Simulation summary

According to SCAN, antifluorite K2Te has a calculated band gap of 2.53 eV. According to LDA, a (110) film of ScVSi4 (about 8 Å thick (on the ordered crystal's own axes)) has a calculated band gap of 0.00 eV. According to HSE06, PbGeSi10 (P1) (remark: doubtful: the result may owe much to the strain of another method's geometry) has a calculated band gap of 0.54 eV. According to PBEsol, the (11-20) surface of Zn2SeTe (P3m1) (6.2 Å film) has a calculated band gap of 2.12 eV. Experimentally, bulk ZnSe0.5Te0.5 (alloy, F-43m) has a band gap of 2.3 eV. According to HSE06@PBE, a 2D sheet of orthorhombic GeS (Pnma) (N = 2 layers) has a calculated band gap of 2.11 eV. Measurements on GeS (Pnma) find a band gap of 1.6 eV (nanostructure, 60 layers, absorption edge). At the WC level, the (11-20) surface of SnSi2Ge3 (P3m1) (8.1 Å film, hydrogen-capped) shows a calculated band gap of 1.23 eV. According to B3LYP, wurtzite InN(11-20) surface (slab thickness = 3.6 Å) has a calculated band gap of 2.25 eV. Measurements on bulk InN (P63mc) find a band gap of 0.7 eV (approximate). According to PBEsol, the (110) surface of zinc-blende GaAs (F-43m) (6.1 Å film) has a calculated band gap of 0.28 eV. As measured, bulk GaAs (ZnS type, F-43m) has a band gap of 1.35 eV (298 K).